Task: estimate the SevenNet-0 (machine-learned potential) result for a (111)-oriented Cu surface (Fm$\bar{3}$m, No. 225) (12.6 Å thin film).
Answer: surface energy per unit area 1.30 J m⁻²
Experiment gives Cu (fcc, Fm-3m) a mean surface energy of 1.7 J/m².

Q: What does DFT-PBEsol give for the (110) facet of Nb-Co-Pb compound NbCoPb (F$\bar{4}$3m, No. 216) (6.3 Å thin film)?
A: The surface energy per unit area is 2.05 J m⁻².

Task: estimate the DFT-PBE result for scandium indium sulfide (ScInS$_{3}$) (Cm, No. 8).
Answer: unit cell dimension a 13.67 angstrom, b-axis lattice constant 3.799 angstrom, lattice constant c 8.991 angstrom, ρ 3.796 g/cm³, mean NN distance 2.534 angstrom and angle between the a and c axes of the conventional cell 106.4 deg

Q: What does DFT-PBEsol give for lanthanum scandium oxide (LaScO$_{3}$) (P6$_{3}$/mmc, No. 194)?
A: The volume per atom is 14.8 A^3/atom.
In experiments on LaScO3 (Pnma), the volume is 13.31 Å³/atom (diffraction).

Task: estimate the DFT-PBE result for mercury cadmium telluride (Hg$_{2}$CdTe$_{3}$) (C2, No. 5).
Answer: unit cell dimension a 7.909 angstrom, lattice constant c 10.49 angstrom, ρ 7.441 g/cm³, mean NN distance 2.750 angstrom and mean Cd–neighbor distance (4 nearest neighbors) 2.893 angstrom

Q: What does DFT-PBEsol give for a neutral titanium-site vacancy in titanium palladium germanide (TiPdGe) (P31m, No. 157) (27-atom simulation cell, with respect to the elemental phases)?
A: The E$_{form}$ is 2.52 eV.

Task: estimate the DFT-PBEsol result for the Th-Ni-In compound ThNiIn (P31m, No. 157).
Answer: electronic density of states near the Fermi level (within about 0.4 eV) 0.632 states/eV per atom

Q: What does DFT-PBE give for the (101) surface of CuO (P42/mmc) (5.1 Å film)?
A: The work function is 5.62 eV.
Experiment gives CuO (tenorite, C2/c) a work function of 5.3 eV.

Task: estimate the EAM (force field) result for a (11$\bar{2}$0)-oriented Ti surface (P6/mmm, No. 191) (11.4 Å thin film).
Answer: surface energy per unit area 1.17 J m⁻²
When Ti (P63/mmc) is measured, the mean surface energy is 1.7 J/m².

Task: estimate the PET-MAD-S 1.6 (machine-learned potential) result for a neutral tantalum-on-lead antisite defect in tantalum lead sulfide (TaPbS$_{2}$) (P6$_{3}$/mmc, No. 194) (32-atom simulation cell, with respect to the elemental phases).
Answer: E$_{form}$ 3.02 eV

Task: estimate the DFT-PBEsol result for hafnium zirconium titanium hydride (Hf$_{2}$ZrTi$_{3}$H$_{6}$) (Pm, No. 6) (remark: doubtful: it includes the strain energy of another functional's geometry).
Answer: excess enthalpy over a mechanical mixture of Pm ZrTiH$_{2}$ and Pm HfTiH$_{2}$ 1.786 meV per atom

Task: estimate the PBE+D3 result for the (100) surface of GaAl4As5 (I-4) (9.0 Å film).
Answer: E$_{vac}$ − E$_{VBM}$ 4.89 eV

Task: estimate the DFT-PBEsol result for a neutral germanium-on-tellurium antisite defect in a sheet of ordered GeS$_{0.5}$Se$_{0.25}$Te$_{0.25}$ (32-atom simulation cell, with respect to the elemental phases).
Answer: E$_{form}$ 1.87 eV

Task: estimate the DFT-PBEsol result for the (001) facet of zirconium nickel arsenide (ZrNi$_{4}$As$_{2}$) (P4$_{2}$/mnm, No. 136) (5.6 Å thin film).
Answer: work function 4.54 eV

Q: What does DFT-PBEsol give for MgZn$_{2}$S$_{2}$Se (P3m1, No. 156)?
A: The elastic tensor component C$_{13}$ is 41.70 GPa, the elastic tensor component C$_{33}$ is 117.4 GPa and the elastic tensor component C$_{44}$ is 18.59 GPa.

Q: What does PET-OMAD-S (machine-learned potential) give for the (010) facet of Nb-Pt compound NbPt$_{2}$ (Immm, No. 71) (7.9 Å thin film)?
A: The surface energy per unit area is 2.83 J m⁻².